monoclinic C14H16B2F4N4 (No. 14) by r²SCAN+rVV10 -> mean atomic volume 8.9 Å³ per atom
rhombohedral Na2InSbCl6 (No. 146) by r²SCAN+rVV10 -> mean atomic volume 27.8 Å³ per atom
hexagonal Nb2Fe3Co (No. 194) by r²SCAN -> mean atomic volume 13.6 Å³ per atom
cubic Hf4Ir7Ge6 (No. 229) by r²SCAN -> mean atomic volume 15.9 Å³ per atom
triclinic C6H20CuMnO16 (No. 2) by r²SCAN+U+rVV10 -> mean atomic volume 8.4 Å³ per atom [observed: volume = 8.78 Å³/atom (293 K, diffraction)]
NiMnNp2S5 (Cmc21) by r²SCAN -> mean atomic volume 19.4 Å³ per atom
Zr3PdZn3 (Imm2) by r²SCAN -> mean atomic volume 18.1 Å³ per atom
monoclinic Ba8Pt4Ag (No. 8) by r²SCAN -> mean atomic volume 44.4 Å³ per atom
tetragonal Ni6AsTe2 (No. 107) by r²SCAN -> mean atomic volume 14.5 Å³ per atom
tetragonal Nb5Cr4Al (No. 123) by r²SCAN -> mean atomic volume 15.3 Å³ per atom
tetragonal RbPbIBr2 (No. 127) by r²SCAN+rVV10 -> mean atomic volume 40.3 Å³ per atom
tetragonal KLaZrO4 (No. 113) by r²SCAN -> mean atomic volume 16.1 Å³ per atom
Ag2Zn6Ga3 (P-1) by r²SCAN -> mean atomic volume 15.8 Å³ per atom
triclinic C22H24N4NiO8 (No. 2) by r²SCAN+rVV10 -> mean atomic volume 9.2 Å³ per atom
tetragonal CaZn2Sn2 (No. 129) by r²SCAN -> mean atomic volume 23.4 Å³ per atom
monoclinic Ca2RhTiO6 (No. 14) by r²SCAN -> mean atomic volume 11.2 Å³ per atom
orthorhombic ordered SrGa2.5Al1.5 (No. 72) by r²SCAN -> mean atomic volume 21.3 Å³ per atom
hexagonal WH (No. 194) by r²SCAN -> mean atomic volume 8.8 Å³ per atom
MgFe5Rh6 (Immm) by r²SCAN -> mean atomic volume 13.6 Å³ per atom
CaNi3Ge2 (P63/mmc) by r²SCAN -> mean atomic volume 15.5 Å³ per atom
tetragonal Ti2FeIr9 (No. 123) by r²SCAN -> mean atomic volume 14.1 Å³ per atom
trigonal AcAlPuO6 (No. 149) by r²SCAN+U -> mean atomic volume 14.5 Å³ per atom
monoclinic MnGa2Br6Cl2 (No. 12) by r²SCAN+U+rVV10 -> mean atomic volume 29.6 Å³ per atom
Ba3SrTe2O9 (P-3m1) by r²SCAN -> mean atomic volume 16.1 Å³ per atom